{"formula": "In4Ba5Te4S7", "sg": "Imm2, no. 44", "case": "r2SCAN+rVV10 optimized structure", "observed": "band gap = 2.13 eV (optical absorption edge)", "xc": "G0W0@r2SCAN", "theoretical band gap [eV]": 2.6}
{"formula": "BST50", "sg": "Fm-3m, no. 225", "case": "r2SCAN-optimized structure", "observed": "Ba0.5Sr0.5TiO3 (alloy, Pm-3m): optical gap = 3.2 eV (film, spin-coated at 8000 rpm on Si, annealed at 850 C, Tauc plot from reflectance)", "xc": "an optimally tuned hybrid with spin-orbit coupling", "theoretical band gap [eV]": 3.5}
{"formula": "zinc-blende beryllium selenide", "case": "r2SCAN-optimized structure", "observed": "band gap = 4.2 eV", "xc": "G0W0@PBE", "theoretical band gap [eV]": 4.1}
{"formula": "bowieite (rhodium(III) sulfide)", "observed": "band gap = 0.8 eV (orthorhombic, thermal gap)", "xc": "LAK", "theoretical band gap [eV]": 0.7}
{"formula": "rhombohedral B4C", "sg": "R-3m", "case": "on the r2SCAN structure", "observed": "band gap = 2.0 eV (icosahedral)", "xc": "QSGW with the vertex", "theoretical band gap [eV]": 2.7}
{"formula": "FeOCl", "sg": "Pmmn", "observed": "band gap = 1.9 eV", "xc": "HSE06", "theoretical band gap [eV]": 3.3}
{"formula": "low-temperature germanium disulfide", "sg": "Fdd2, no. 43", "observed": "GeS2 (phase not stated): band gap = 3.4 eV", "xc": "MS2", "remark": "it relaxed far from the starting structure", "theoretical band gap [eV]": 3.0}
{"formula": "rock-salt PbSe", "sg": "Fm-3m", "observed": "band gap = 0.27 eV (powder, diffuse reflectance)", "xc": "B3LYP", "theoretical band gap [eV]": 1.4}